First-principles data

cubic Al$_{2}$PtTi in No. 225, +1% [110] uniaxial strain | WC | D(E) averaged from about 0.2 eV below to about 0.2 eV above E$_{F}$ 0.699 states/eV per atom | Fermi velocity averaged over the Fermi surface 2.812 10⁵ m/s | spin polarization P close to the Fermi level 62.73 % | largest atomic spin magnetic moment 1.430 μB
In$_{2}$TeSe, isolated sheet, biaxial in-plane strain ε = +2.25% | HSEsol (remark: doubtful: the step to a band edge, which was taken from another method's bands, may not hold here) | calculated band gap 1.56 eV
rhombohedral InGdN$_{2}$ in No. 166, +3% (0001) biaxial strain | PBE | out-of-plane strain normal to (0001) -1.882 %
CoCrS2Br2, sheet, +1.6% biaxial strain in its plane | PET-OMat-S (machine-learned potential) | ΔE vs. the undeformed cell 4.140 meV atom⁻¹ | mean in-plane stress (σ$_{xx}$ + σ$_{yy}$)/2 (negative in compression) 1.503 N/m
tetragonal Al$_{2}$Fe$_{2}$SrO$_{6}$ in No. 108 | PBE+U | V/N 15.1 Å³ per atom
TiCo2Al in P4/mmm, -1.5% uniaxial strain along [001] | PBE | calculated band gap 0.00 eV
ZrWN2 in R-3m | PBEsol | density ρ 11.67 g cm⁻³ | average nearest-neighbor distance 2.194 Å | a 3.146 Å | c 15.09 Å | average distance from the W site to its 6 nearest neighbors 2.178 Å
MgAg2 in Cmcm | PBE | D(E) averaged from about 0.4 eV below to about 0.4 eV above E$_{F}$ 0.313 states/eV per atom
Co2NiSi6 in Immm, +0.5% uniaxial strain along [001] | MACE-MPA-0 (machine-learned potential) | V/N 13.1 Å³ per atom
hexagonal boron nitride | optB88-vdW | calculated minimum direct energy gap 3.344 eV [measured: BN (hexagonal (layered), P63/mmc): smallest direct gap = 6.42 eV (film, 300 K, photocurrent excitation spectroscopy)]
GeSn5 in P3m1, -1.5% uniaxial strain along [0001] | GFN1-xTB (tight binding) | ΔE vs. the undeformed cell 1.271 meV atom⁻¹ | axial stress under uniaxial loading (tensile positive) -0.675 GPa
cubic scandium fluoride in No. 221 | PBE | static relative permittivity 8.4
zinc blende aluminum phosphide in No. 216, +1.6% (001) biaxial strain, out-of-plane dimension fixed | GFN1-xTB (tight binding) | ΔE vs. the undeformed cell 4.909 meV atom⁻¹ | mean in-plane normal stress in the tension-positive convention 2.229 GPa
tetragonal HgLiNaTe$_{2}$ in No. 115 | PBEsol | enthalpy of formation -0.51 eV per atom
orthorhombic Al$_{4}$P$_{2}$AsSb in No. 25, -1.5% [001] uniaxial strain | SevenNet-0 (machine-learned potential) | ΔE vs. the undeformed cell 1.080 meV atom⁻¹ | axial stress under uniaxial loading (tensile positive) -0.960 GPa
trigonal Zn$_{2}$Cd$_{2}$Se$_{2}$TeS in No. 157 | PBEsol | V/N 25.5 Å³ per atom
trigonal Pb$_{13}$Si$_{3}$ in No. 156 | r2SCAN (remark: doubtful: it includes the strain energy of another functional's geometry) | enthalpy of formation 0.33 eV per atom
monoclinic Nb$_{3}$TaSe$_{8}$ in No. 10 | MS2 | D(E) averaged from about 0.4 eV below to about 0.4 eV above E$_{F}$ 0.616 states/eV per atom
trigonal Nb$_{4}$TaZrN$_{6}$ in No. 156, under 10 GPa pressure | LDA | calculated band gap 0.00 eV
monoclinic BaNCSCl in No. 11 | mBJ (remark: doubtful) | hole eff. mass (directional harmonic avg.) 3.617 mₑ
PbTi2SnO6 in P4/mmm, at 1.5 GPa | PBE | hole eff. mass (directional harmonic avg.) 0.412 mₑ
In4GaAs2Sb3 in I-4m2 | PBE | softest optical mode frequency at q = 0 (negative if unstable) 33.16 1/cm
trigonal Ag$_{9}$InSbBi in No. 156 | PBE | density ρ 9.809 g cm⁻³ | average nearest-neighbor distance 2.995 Å | a 6.093 Å | c 7.457 Å | average distance from the Sb site to its 12 nearest neighbors 3.042 Å
trigonal Ga$_{2}$In$_{2}$S$_{3}$Se in No. 156 | HSE06@PBE | calculated minimum direct energy gap 1.602 eV